First-principles data

Ba4B11O20F [Cmc21] by r2SCAN0 => volume 12 A^3/atom; vs experiment: volume = 12.04 Å³/atom (296 K, diffraction)
wurtzite BeO [P6$_3$mc, no. 186] by rev-vdW-DF2 => stiffness matrix element C33 477 GPa, stiffness matrix element C44 139 GPa, stiffness matrix element C66 159 GPa; vs experiment: C33 = 491.6 GPa (wurtzite, 298 K, ultrasonic), C44 = 153 GPa (bromellite), C66 = 163 GPa (single crystal)
α-TeO2 [P41212] by r2SCAN+rVV10 => lattice constant a 4.787 Å, lattice parameter c 7.630 Å; vs experiment: a = 4.79 Å (α (paratellurite), single crystal)
CdI2-type ZrSe$_2$, after r2SCAN+rVV10 structural relaxation by G0W0 from r2SCAN, plus r2SCAN's shift by spin-orbit coupling => calculated energy gap 1.1 eV; vs experiment: band gap = 1.12 eV (single crystal, optical absorption)
tetragonal PdSe [P4$_2$/mbc, no. 135], structure relaxed at the r²SCAN level by CAM-B3LYP => calculated energy gap 3.3 eV; vs experiment: PdSe (B34, P42/m): band gap = 0.2 eV (polycrystal, thermal gap, n-type)
tetragonal RuIn$_3$ [P4$_2$/mnm, no. 136], structure relaxed at the r²SCAN level by PBEsol with ACBN0's U's (remark: with no U on a p shell) => calculated energy gap 0.0 eV
α-Fe$_2$O$_3$ [R$\bar{3}$c, no. 167] by HSE06+D3 => lattice constant a 5.008 Å, lattice parameter c 13.677 Å; vs experiment: a = 5.038 Å (hematite, powder, natural sample, XRD Rietveld refinement)
rhombohedral As by AM05 => lattice constant a 3.777 Å, lattice parameter c 10.165 Å; vs experiment: a = 3.76, c = 10.55 Å (α (A7), hexagonal axes)
trirutile ZnTa$_2$O$_6$ by r2SCAN+rVV10 => crystal cohesive energy 6.77 eV/atom
tetragonal ScCu$_2$ [I4/mmm, no. 139] by vdW-DF2 => lattice constant a 3.422 Å, lattice parameter c 8.421 Å
CeRu2Si2 [I4/mmm] by PBE => ΔH$_f$ -0.9 eV/atom
hexagonal Re$_2$C [P6$_3$/mmc, no. 194] by B3LYP => lattice constant a 2.872 Å, lattice parameter c 9.873 Å; vs experiment: a = 2.842, c = 9.858 Å (powder XRD)